r²SCAN gives Na3Mn2O2S2 in C2 a magnetic moment of 0.00 μ_B/atom. r²SCAN predicts that tetragonal EuLaON in P4/mmm has a magnetic moment of 1.73 μ_B/atom. DD-r²SCANH with spin-orbit coupling predicts that orthorhombic Ba₃AsAt₃ in Pmmm has a calculated E_gap of 2.30 eV. r²SCAN gives MnZrO3 in R3c a calculated minimum direct band gap of 2.91 eV. Measurements on NaFeO2 (β, Pna21) find a Néel temperature of 723 K (weak ferromagnetism sets in at same temperature). r²SCAN+U fit to orders, Monte Carlo gives NaFeO2 in C2 (transition: Néel) a Néel temperature from energy mapping of 740 K. r²SCAN+rVV10 predicts that triclinic Al₂Si₂O₅(OH)₄·H₂O in P1 has a calculated minimum direct band gap of 5.69 eV. PBE gives orthorhombic Lu₃BO₆ in Cmc2₁ a mean atomic volume of 11.8 Å^3/atom. As measured, CuFeO5P (Pnma) has a volume of 10.77 Å³/atom (diffraction). r²SCAN predicts that monoclinic CuFeO₅P in C2/c has a mean atomic volume of 10.8 Å^3/atom. r²SCAN gives rhombohedral Bi₃LaBa₃ in R3c a mean atomic volume of 41.1 Å^3/atom. PBEsol+DMFT at 600 K with a fixed double counting predicts that tetragonal Co₉H in I4/mmm (double counting: fixed, kelvin: 600) has a magnetic-ion PDOS normalized to the total DOS at the poorer DMFT gap edge (0 when the gap is absent or determined by a wide band) of 0.0 %. r²SCAN gives orthorhombic PbCa₂O₄ in Pbam a calculated minimum direct band gap of 2.21 eV. r²SCAN gives orthorhombic HfMg₂Se₄ in Imma a ρ_calc of 5.20 g/cc, an E_compound − E_competing phases of 45 meV/atom and an E_coh of 4.31 eV atom⁻¹. r²SCAN+rVV10 gives orthorhombic FeNiS in Cmcm a mean atomic volume of 15.1 Å^3/atom. r²SCAN+U+rVV10 predicts that orthorhombic perovskite MnNaF₃ has a magnetic moment of 0.00 μ_B/atom. r²SCAN+rVV10 predicts that tetragonal Y₂Na₂Sb₂O in I4/mmm has a ρ_calc of 5.07 g/cc, an E_coh of 4.34 eV atom⁻¹ and a density of states at the Fermi energy of 0.019 per eV per atom. r²SCAN predicts that orthorhombic RhFe₃B₂ in Fmm2 has a ΔH_f of -0.23 eV atom⁻¹. r²SCAN+rVV10 predicts that tetragonal W₄Na₂O₁₃ in I4̄m2 has a mean atomic volume of 13.6 Å^3/atom. PBEsol, harmonic predicts that cubic V₁₆Ta₅Zr₃ in P4̄3m has a lowest Γ-point optical phonon frequency (PBEsol, negative if imaginary) of 98 cm^-1, a highest zone-centre vibrational frequency in PBEsol neglecting LO–TO splitting of 333 cm^-1, a lowest cell-doubling zone-boundary phonon frequency from PBEsol (imaginary frequencies given as negative) of 37 cm^-1, a PBEsol minimum phonon frequency ω_min (negative if imaginary, otherwise set to 0) of 0 cm^-1, an ω_max (PBEsol phonons) of 333 cm^-1 and a ⟨ω_ph⟩ from PBEsol of 177 cm^-1. PBE gives tetragonal RuMgSr₂O₆ in I4/m a ΔH_f of -2.14 eV atom⁻¹. r²SCAN predicts that hexagonal Ni₄HfB in P6/mmm has a mean atomic volume of 11.3 Å^3/atom. r²SCAN+U+rVV10 predicts that KMnCl3 in Imma has a mean atomic volume of 24.6 Å^3/atom. r²SCAN with independent particles and HSE06's gap, at 589 nm gives beta-CdC₂O₄ (gap: HSE06, wavelength: 589, thickness: 500) a n at 589 nm (for ħω < direct E_g) of 1.74 and a birefringence Δn at 589 nm for a photon energy below the direct gap of 0.311. r²SCAN gives Ta3VRe2Al2 in C2 a modulus of rigidity (G) of 117 GPa and a Young's modulus of elasticity of 300 GPa. In the lab, Li2B4O7 (I41cd) shows an optical gap of 7.3 eV (absorption edge). r²SCAN gives monoclinic Li₂B₄O₇ in C2 a calculated minimum direct band gap of 8.21 eV. r²SCAN predicts that tetragonal OsTcHf₂ in P4/mmm has a mean atomic volume of 17.0 Å^3/atom. Experiment gives SbF3 (orthorhombic, Ama2) a density of 4.379 g/cm³ (294 K). r²SCAN+D4 predicts that tetragonal SbF₃ in P4/mbm has a ρ_calc of 3.45 g/cc. r²SCAN predicts that double perovskite NbEuBa₂O₆ in I4/m has a calculated E_gap of 0.49 eV. r²SCAN predicts that CsPdF3 in P63/mmc has a mean atomic volume of 19.5 Å^3/atom. In experiments on As2O3 (arsenolite, Fd-3m), the density is 3.865 g/cm³ (X-ray density). In experiments on As2O3 (phase not stated), the cohesive energy is 4.16 eV per atom (heats of formation). r²SCAN+rVV10 predicts that orthorhombic As₂O₃ in Fdd2 has a ρ_calc of 3.93 g/cc, an E_compound − E_competing phases of 21 meV/atom and an E_coh of 4.21 eV atom⁻¹. r²SCAN+U gives triclinic Fe₉Li₇O₁₆ in P1̄ a mean atomic volume of 9.3 Å^3/atom. r²SCAN+rVV10 gives trigonal Lu₂O₂Se in P3̄m1 a ΔH_f of -3.40 eV atom⁻¹. r²SCAN+rVV10 predicts that monoclinic Sb₂Se₂S in P2₁/m has a mean atomic volume of 28.7 Å^3/atom.